We ran DFT-PBEsol on YPd₅Al₄ (P4/mmm) (remark: without LO-TO splitting) and found that its highest-frequency Γ mode without LO–TO splitting is 326 cm⁻¹.

As measured, CO2 (alpha-CO2 (cubic), Pa-3) has a highest zone-centre phonon of 2344 cm⁻¹ (film, 65 K, infrared transmission spectroscopy). When carbon dioxide (R3̄c) (under an applied pressure of 1 GPa) is calculated with rVV10 (remark: without LO-TO splitting), the highest-frequency Γ mode without LO–TO splitting is 2319 cm⁻¹.

We ran PET-MAD-S 1.6 (machine-learned potential) on HfIrSi₅ (P4/mmm) (remark: without LO-TO splitting) and found that its highest-frequency Γ mode without LO–TO splitting is 346 cm⁻¹.

We ran PET-OMat-S (machine-learned potential) on Sc₂PBi (P6₃/mmc) (remark: without LO-TO splitting) and found that its highest-frequency Γ mode without LO–TO splitting is 321 cm⁻¹.

We ran MACE-MPA-0 (machine-learned potential) on VWHf₂C₄ (R3̄m) (remark: without LO-TO splitting) and found that its highest-frequency Γ mode without LO–TO splitting is 672 cm⁻¹.

We ran DFT-PBEsol on Sr₂OPo (P4/nmm) (remark: without LO-TO splitting) and found that its highest-frequency Γ mode without LO–TO splitting is 384 cm⁻¹.

We ran MACE-MPA-0 (machine-learned potential) on LaPtGaO₆ (P312) (remark: without LO-TO splitting) and found that its highest-frequency Γ mode without LO–TO splitting is 614 cm⁻¹.

When Mg₃ZnSTe₃ (R3m) is calculated with DFT-PBEsol (remark: without LO-TO splitting), the highest-frequency Γ mode without LO–TO splitting is 358 cm⁻¹.

We ran PET-OMat-S (machine-learned potential) on Zr₂AuGa₃ (R3̄m) (remark: without LO-TO splitting) and found that its highest-frequency Γ mode without LO–TO splitting is 280 cm⁻¹.

We ran EAM (force field) on MgPt₂ (Pnma) (remark: without LO-TO splitting) and found that its highest-frequency Γ mode without LO–TO splitting is 441 cm⁻¹.

When Hf₃TaC₄ (Pm3̄m) is calculated with PET-MAD-S 1.6 (machine-learned potential) (remark: without LO-TO splitting), the highest-frequency Γ mode without LO–TO splitting is 577 cm⁻¹.

When Zn₄Sn₂S₃Se₃ (Cm) is calculated with DFT-PBEsol (remark: without LO-TO splitting), the highest-frequency Γ mode without LO–TO splitting is 348 cm⁻¹.